Computed values

crystal; space group; case; experiment; method; remark; result
antifluorite magnesium germanide; -; -; C44 = 46.5 GPa; LDA; -; "C33 120 GPa; C44 47.5 GPa; C66 47.5 GPa"
C12A7 (Ca12Al14O33); I-4; on the r2SCAN structure; Ca12Al14O33 (C12A7, I-43d): band gap = 7.0 eV; G0W0 from PBE; -; computed direct band gap 3.88 eV
YAu3; Pmmn; -; -; PET-MAD (a learned potential that was trained on r²SCAN), at its own relaxed structure and not DFT's; -; volume 20 Å^3/atom
KTP-type rubidium titanyl phosphate; -; -; a = 12.995, b = 6.518, c = 10.582 Å (diffraction, on the paper's own axes); HSE06+D3; -; "a 12.858 angstrom; unit-cell parameter b 6.462 angstrom; cell parameter along the c axis 10.453 angstrom"
h-holmium manganite; -; -; -; HSEsol; -; "G (polycrystalline average) 84.7 GPa; aggregate Young's modulus 220 GPa; effective isotropic Poisson ratio 0.302; C11 253 GPa; C12 127 GPa; C13 143 GPa"
Cd4As2I3; Pa-3; -; -; LAK; -; E_form -0.5 eV/atom
Ba9SrTi10O30; P4; -; -; r²SCAN0; -; computed band gap 4.4 eV
orthorhombic gadolinium orthoferrite; -; -; -; r²SCAN, with HSE06's ε∞; -; static dielectric constant ε0 31
zircon-type erbium orthovanadate; -; -; bulk modulus = 134 GPa (single crystal, single-crystal XRD in helium); r²SCAN; -; bulk elastic modulus 149 GPa
Tl2O3; Ia-3; -; volume = 14.62 Å³/atom (diffraction); rVV10; -; volume 16 Å^3/atom
YNiSb; F-43m; -; -; r²SCAN+D3; -; E_form -1.0 eV/atom
Th3Si2; P4/mbm; -; -; LAK; in its own antiferromagnetic order; total magnetic moment per atom 0.0 μB per atom